TiSn$_3$S$_4$Te$_3$Se [Cm] was studied in DFT (r2SCAN) (remark: doubtful: it includes the strain energy of another functional's geometry), where its E$_{form}$ equals -0.51 eV/atom.
InGaZnO$_4$ [R3m] was studied in DFT (r2SCAN), where its V/N equals 11.6 Å³ per atom.
Within DFT-PBEsol, fluorite-type NiSi$_2$ is found to have a DOS at E$_F$ of 0.291 states/eV per atom and an average Fermi velocity of 6.610 10⁵ m/s.
Within rSCAN, a neutral missing niobium atom (v$_{Nb}$) in TiTa$_2$NbC$_4$ [P2/m] (32-atom cell, from the pure elements) (remark: doubtful: it includes the strain energy of another functional's geometry) is found to have a defect formation enthalpy ΔH$_f$ of 4.98 eV.
The (001) surface of Ag [Fm-3m] (6.2 Å film) was studied in DFT-PBE, where its work function equals 4.32 eV. In experiments on it, the work function is 4.64 eV (fcc, single crystal, (001) face).
Within DFT (r2SCAN), a zinc substitutional on manganese (Zn$_{Mn}$) in MnAlO$_3$ [P$\bar{1}$] (1 in 6) is found to have a computed largest E$_g$ near the Fermi energy of 0.934 eV and a computed energy of the lowest unoccupied state relative to the highest occupied state of 0.505 eV.
An oxygen substitutional on phosphorus (O$_{P}$) in B$_2$PN [P$\bar{4}$m2] (1 in 8) was studied in DFT (r2SCAN), where its computed largest E$_g$ near the Fermi energy equals 0.464 eV and its computed energy of the lowest unoccupied state relative to the highest occupied state equals 0.464 eV.
LaYNb2O8 [C2] was studied in HSE06@PBE, where its computed largest E$_g$ near the Fermi energy equals 5.718 eV and its computed energy of the lowest unoccupied state relative to the highest occupied state equals 5.718 eV.
the (11$\bar{2}$0) In$_2$NAs surface [P3m1] (3.9 Å film) was studied in DFT-PBEsol, where its specific surface energy equals 0.32 J m⁻².
A neutral missing lead atom (v$_{Pb}$) (next to 6 S) in Pb$_2$SnS$_2$Se [P3m1] (under +1% of biaxial strain in the (0001) plane, 24-atom cell) was studied in HSE06@PBE, where its computed largest E$_g$ near the Fermi energy equals 0.699 eV and its computed energy of the lowest unoccupied state relative to the highest occupied state equals 0.699 eV.
Within WC, Al substituting for Ge in NbTi3Si2Ge2 [Pmmm] (25% Al) is found to have a density of states within about 0.4 eV of the Fermi energy of 0.635 states/eV per atom.
Sb substituting for Ge (site 1 of 2) in MgZnGe2O6 [R3] (1 in 8) was studied in DFT-PBEsol, where its cell parameter a equals 5.039 Å, its unit-cell parameter c equals 13.89 Å, its average bond length at the dopant site (6 nearest neighbors) equals 2.066 Å and its atomic volume change ΔΩ/Ω$_0$ equals 3.244 %.
A neutral Ga vacancy (site 1 of 3) in InGa3Al2N6 [P3m1] (36-atom cell) was studied in DFT-PBEsol, where its average outward breathing displacement of the defect's nearest neighbours equals 0.201 Å and its maximum host-atom displacement equals 0.295 Å.
Within optB88-vdW, a two-dimensional (2D) nanosheet of SiSSe [P3m1] (1 layer) (remark: doubtful) is found to have a conduction band minimum below the vacuum level of 5.55 eV.
Al substituting for Ge in LaAuGe [P63mc] (25% Al) was studied in DFT (r2SCAN), where its density of states within about 0.4 eV of the Fermi energy equals 0.436 states/eV per atom.
the (001) Ti$_3$CuAl$_2$ surface [P2/m] (13.6 Å film) was studied in DFT-PBE, where its mean nearest-neighbour distance equals 2.683 Å, its extent of the slab's atomic coordinates along the surface normal equals 11.47 Å and its shortest interatomic contact equals 2.628 Å.
Within rigid-ion Morse (force field), β-quartz GeO$_2$ is found to have a V/N of 17.1 Å³ per atom. In experiments on GeO2 (P42/mnm), the volume is 9.20 Å³/atom (diffraction).
An yttrium substitutional on hafnium (Y$_{Hf}$) in HfNbC$_2$ [Pmmm] (under +0.8% of biaxial strain in the (100) plane ({110} on the underlying cubic axes), 1 in 8) was studied in DFT-PBE, where its density of states within about 0.4 eV of the Fermi energy equals 0.284 states/eV per atom.
A two-dimensional (2D) nanosheet of ScNbPTe$_2$ [R3m] (1 layer) was studied in PET-MAD-S 1.6 (machine-learned potential) (remark: doubtful: it includes the strain energy of another functional's geometry), where its E$_{form}$ equals -0.98 eV/atom.
Within DFT-PBEsol, a two-dimensional (2D) nanosheet of BN [P$\bar{6}$m2] (1 layer) is found to have an ionization potential of 5.90 eV.
A neutral missing molybdenum atom (v$_{Mo}$) (site 1 of 4) in Mo$_4$S$_5$Te$_3$ [P3m1] (36-atom cell) was studied in r²SCAN+D3(BJ) (remark: doubtful), where its net spin magnetic moment per cell equals 0.277 μ_B and its largest atomic spin magnetic moment equals 0.058 μ_B.
Within SevenNet-l3i5+D3(BJ) (machine-learned potential), an indium substitutional on titanium (In$_{Ti}$) in HfTiS$_4$ [P3m1] (1 in 4) is found to have a substitution energy of 2.98 eV.
A neutral missing nitrogen atom (v$_{N}$) (next to 4 In) in InAlN$_2$ [P3m1] (32-atom cell, from the pure elements) was studied in DFT-PBE (remark: doubtful: it includes the strain energy of another functional's geometry), where its defect formation enthalpy ΔH$_f$ equals 0.76 eV.
Neutral sulfur on the tungsten site (S$_{W}$) (site 1 of 2) in W$_2$MoVS$_8$ [Pmm2] (24-atom cell) was studied in PBE+D3(BJ), where its density of states within about 0.4 eV of the Fermi energy equals 0.387 states/eV per atom.
A neutral missing sulfur atom (v$_{S}$) (site 3 of 3) in Cd$_4$S$_3$Se [P3m1] (32-atom cell, from the pure elements) was studied in DFT-PBE (remark: doubtful: it includes the strain energy of another functional's geometry), where its defect formation enthalpy ΔH$_f$ equals 2.35 eV.
The (100) surface of Co2HfSi2 [I4/mmm] (3.7 Å film) was studied in DFT-PBE, where its density of states within about 0.2 eV of the Fermi energy equals 0.895 states/eV per atom.
Within EAM (force field), B2 FeAl is found to have a V/N of 13.5 Å³ per atom. When it is measured, the volume is 12.32 Å³/atom (diffraction).
Within DFT (LDA), a two-dimensional (2D) nanosheet of PbBrI [P3m1] (1 layer) (remark: doubtful) is found to have a conduction band minimum below the vacuum level of 4.29 eV.
Within DFT-PBEsol, the (110) surface of AuCuAl4 [Cmme] (8.8 Å film) is found to have a work function of 4.43 eV.
Sr substituting for Ce in MgCePd [P-62m] (11.1% Sr) was studied in DFT-PBEsol, where its cell parameter a equals 7.498 Å, its unit-cell parameter c equals 4.063 Å, its average bond length at the dopant site (11 nearest neighbors) equals 3.275 Å and its atomic volume change ΔΩ/Ω$_0$ equals 1.166 %.
In2Ga3PAs4 [I-4m2] was studied in DFT-PBEsol, where its Debye temperature from elastic wave velocities equals 300.3 K.
Within MACE-MPA-0 (machine-learned potential), an indium substitutional on zinc (In$_{Zn}$) (6-fold site) in Zn$_2$Sn$_3$O$_8$ [P6$_3$mc] (1 in 4) is found to have a substitution energy of -0.40 eV.